DFT results

Task: estimate the CHGNet 0.3.0 (machine-learned potential) result for rhombohedral BiFeO3 (R3c) (-1.5% biaxial strain in the (0001) plane).
Answer: volume 12.6 Å³/atom
Experiment gives unstrained BiFeO3 (R3c) a volume of 12.48 Å³/atom (diffraction).

Task: estimate the PBE result for Ba₃ZrTi₂O₉ (Cmm2).
Answer: volume 13.9 Å³/atom

Task: estimate the PET-OMat-S (machine-learned potential) result for In₅AlAs₆ (Cm) (-3% [100] uniaxial strain).
Answer: volume 28.1 Å³/atom

Task: estimate the MACE-MPA-0+D3(BJ) (machine-learned potential) result for ScInGa2O6 (R3) (+1% biaxial strain in the (0001) plane).
Answer: volume 11.1 Å³/atom

Q: What does WC give for Hf2TiC3 (I4/mmm)?
A: The volume is 11.6 Å³/atom.

Task: estimate the PET-OMat-S (machine-learned potential) result for CaSc₂NbO₆ (R32) (pressurized to 3 GPa).
Answer: volume 12.4 Å³/atom

Task: estimate the MACE-MPA-0 (machine-learned potential) result for PtPd₂Ni₃Si₃ (Pm) (biaxial ε∥ = -1%, (001) plane).
Answer: volume 13.0 Å³/atom

Task: estimate the PBE result for Tm₉Ni₇Zn₁₂In₂ (Fm3̄m).
Answer: volume 18.9 Å³/atom

Q: What does PBE give for TiCoNiSi6 (I4mm) (+4.5% uniaxial strain along [100])?
A: The volume is 14.6 Å³/atom.

Task: estimate the r2SCAN+rVV10 result for ordered GaTe₀.₅Se₀.₅ (R3m).
Answer: volume 27.5 Å³/atom

Q: What does PBE give for TiWSe₅ (Pmn2₁) (pressurized to 2.5 GPa)?
A: The volume is 28.9 Å³/atom.

Q: What does MACE-MPA-0 (machine-learned potential) give for TaNbMo2Co8 (P3m1) (+2% uniaxial strain along [1-100])?
A: The volume is 12.6 Å³/atom.

Task: estimate the CHGNet 0.3.0 (machine-learned potential) result for Heusler LiAg2In (Fm-3m) (+2% uniaxial strain along [111]).
Answer: volume 18.5 Å³/atom
Experiment gives unstrained LiAg2In (Fm-3m) a volume of 17.72 Å³/atom (diffraction).

Task: estimate the EAM (force field) result for FePtPd3Ni3 (P-4m2).
Answer: volume 13.0 Å³/atom

Task: estimate the PET-OMat-S (machine-learned potential) result for Pd₂Si (Fm3̄m).
Answer: volume 15.6 Å³/atom
Measurements on Pd2Si (P-62m) find a volume of 13.94 Å³/atom (diffraction).

Task: estimate the PBEsol result for KLaTi2O6 (I-42m) (-1.5% biaxial strain in the (001) plane).
Answer: volume 11.5 Å³/atom

Task: estimate the SevenNet-l3i5 (machine-learned potential) result for InGaZnO₄ (R3m) (+1% [112̄0] uniaxial strain).
Answer: volume 12.2 Å³/atom

Q: What does PBEsol give for InMnO₃ (P6₃/mmc) (biaxial ε∥ = -2.4%, (0001) plane) (remark: not the ground state)?
A: The volume is 11.2 Å³/atom.

Task: estimate the PBEsol result for Zr₃P₂S₃ (P6̄2m) (-0.5% [0001] uniaxial strain).
Answer: volume 19.1 Å³/atom

Task: estimate the PBEsol result for MgZn2O3 (Cmc21) (Cmc21 order with 44% unlike pairs).
Answer: volume 11.9 Å³/atom

Task: estimate the LDA result for Bi₂SSeTe (R3m).
Answer: volume 28.0 Å³/atom

Q: What does LDA give for WReS₄ (P2₁/m) (pressurized to 2 GPa)?
A: The volume is 16.5 Å³/atom.

Task: estimate the PET-OMat-S (machine-learned potential) result for Sn₂Ge₅Pb (P3m1).
Answer: volume 29.3 Å³/atom

Q: What does PET-OMAD-S (machine-learned potential) give for LaYS3 (P3m1) (+1.2% uniaxial strain along [0001])?
A: The volume is 24.4 Å³/atom.